Mn-Ir-Zn compound Mn₂Ir₃Zn [#123] by GGA-PBEsol (remark: not the ground state) -> atomic volume 13 Å³ per atom
C₆H₈O₄ [#1], at 2 GPa by rVV10 -> atomic volume 8 Å³ per atom [experiment: C6H8O4 (P1) at ambient pressure: volume = 9.21 Å³/atom (293 K, diffraction)]
Co-Ni-Pt-Al compound Co₂Ni₃Pt₃Al₄ [#6] by GGA-PBEsol -> atomic volume 13 Å³ per atom
ZnAlNSe [#160] by r²SCAN+SOC -> atomic volume 16 Å³ per atom
Hf₆NO [#147] by r²SCAN -> atomic volume 17 Å³ per atom
tantalum phosphide TaP [#109] by r²SCAN+rVV10 -> atomic volume 16 Å³ per atom
TaMoCo4Al2 [P4/mmm], -1.5% biaxial strain in the (001) plane by GGA-PBEsol -> atomic volume 12 Å³ per atom
cubic perovskite SrFeO3 [Pm-3m], -1% biaxial strain in the (111) plane by GGA-PBEsol -> atomic volume 11 Å³ per atom
PuPd [Pnma] by GGA-PBEsol -> atomic volume 22 Å³ per atom [experiment: volume = 23.62 Å³/atom (diffraction)]
hafnium gallium carbide Hf₆Ga₂C [#123] by GGA-PBEsol -> atomic volume 18 Å³ per atom
Zn₃SSe₂ [#156] by GGA-PBEsol -> atomic volume 21 Å³ per atom
lanthanum copper antimonide LaCuSb [#194] by r²SCAN -> atomic volume 25 Å³ per atom
B₅SbAs₄ [#160] by GGA-PBEsol -> atomic volume 14 Å³ per atom
ordered Hf₀.₂₅Zr₀.₂₅Ti₀.₅O₂ [#6] by r²SCAN -> atomic volume 11 Å³ per atom
C₂H₆Hg₂O₆Te₂ [#15], at 6 GPa by HSE06+D3 -> atomic volume 10 Å³ per atom
C6H11I3N2O [P21/c], at 2 GPa by GGA-PBEsol -> atomic volume 12 Å³ per atom [experiment: C6H11I3N2O (P21/c) at ambient pressure: volume = 13.64 Å³/atom (150 K, diffraction)]